First-principles data

WRe3B8 in Cm
functional: optB88-vdW
DOS near EF (about ±0.4 eV): 0.254 states/eV per atom

Ga3AsP2 in P21, Sn substituting for Ga (site 2 of 3), 1 in 12
functional: rSCAN
remark: doubtful: it includes the strain energy of another functional's geometry
substitutional energy: 1.79 eV

BiSb3Se2Te4 in Pm, sheet, 1 layer
functional: PET-OMAD-S+D3(BJ) (machine-learned potential)
cleavage energy Ecl: 0.71 J m-2

ZrCe2O6 in P-3m1
functional: SevenNet-l3i5 (machine-learned potential)
average volume per atom: 12.8 Å³ per atom

HfTaAlC in P-3m1, neutral C vacancy (next to 6 Hf), 32-atom cell, from the pure elements
functional: DFT-PBE
ΔEf: 2.98 eV

α-vanadium pentoxide
functional: PBE+D3(BJ)
calculated minimum direct band gap: 2.115 eV
lab value: smallest direct gap = 2.3 eV (powder, diffuse reflectance)

aluminum phosphate in I-4, (100) face, d_slab = 7.6 Å
functional: DFT-PBEsol
calculated minimum direct band gap: 3.780 eV

Cd2STe in P3m1, In substituting for Cd (next to 3 S and 1 Te), under +3% of biaxial strain in the (0001) plane (on the ordered crystal's own axes), 1 in 18
functional: DFT-PBEsol
substitutional energy: 0.43 eV

Al3PAsSb in P3m1, neutral Va_As, 24-atom supercell
functional: DFT-PBEsol
remark: doubtful
cell spin magnetic moment: 0.333 Bohr magnetons
max. atomic spin moment ms: 0.023 Bohr magnetons

disilicon carbide in C2221, (010) face, d_slab = 11.0 Å
functional: BLYP
remark: doubtful: the cells may differ in a second way, such as a distortion that only some of them made, so their differences needn't come from the stated change
work function φ: 4.46 eV

InZnScO4 in R3m, neutral Zn_Sc, 28-atom host supercell, chemical potentials taken from the elemental phases
functional: DFT-PBEsol
ΔEf: 6.34 eV

ordered GeS0.2Te0.8 in Cm, (010) face, d_slab = 4.2 Å
functional: HSE06@PBE
ionization energy: 5.00 eV

pyrite-type copper disulfide, neutral Va_S, 24-atom supercell
functional: DFT-PBE
maximum host-atom displacement: 0.142 angstrom

indium in I4/mmm, (001) face, d_slab = 11.3 Å
functional: DFT (LDA)
DOS near EF (about ±0.2 eV): 0.547 states/eV per atom

Ni3Pt3CoMn in P4mm
functional: AM05
remark: doubtful: it includes the strain energy of another functional's geometry
E_form: -0.07 eV atom⁻¹

PtK2C2 in P-3m1, (11-20) face, d_slab = 5.2 Å
functional: DFT-PBE
ionization energy: 1.35 eV

alpha-boron in R-3m, neutral Va_B (7-fold site), 48-atom supercell
functional: DFT-r2SCAN
mean outward relaxation of the nearest neighbours around the defect: 0.040 angstrom
maximum host-atom displacement: 0.158 angstrom

TiHf2CN2 in Imm2, (010) face, d_slab = 9.0 Å
functional: DFT-r2SCAN
work function φ: 2.62 eV

CdPbSe2 in Pmn21, (100) face, d_slab = 8.1 Å
functional: HSE06@PBE
calculated minimum direct band gap: 1.839 eV

MoTi in Cmmm, (010) face, d_slab = 6.9 Å
functional: DFT-r2SCAN
average nearest-neighbor distance ⟨dNN⟩: 2.666 angstrom
distance between the top and bottom atomic planes of the slab: 4.665 angstrom
minimum atomic pair distance r_min: 2.664 angstrom

Si2CGe in P3m1
functional: DFT-r2SCAN
DOS near EF (about ±0.4 eV): 0.171 states/eV per atom

luzonite Al0.25Ga0.75As in P-43m, neutral Va_Al, 64-atom host supercell, chemical potentials taken from the elemental phases
functional: DFT-PBEsol
remark: doubtful
ΔEf: 3.43 eV

YHg in Pm-3m, neutral O interstitial, 32-atom cell, Y-rich
functional: DFT-PBEsol
ΔEf: -3.89 eV

B2 NiAl in Pm-3m, (110) surface, 10.0 Å film
functional: DFT-PBE
calculated E_gap: 0.00 eV
lab value: bulk NiAl (CsCl structure, Pm-3m): band gap = 0 eV (metallic, no gap)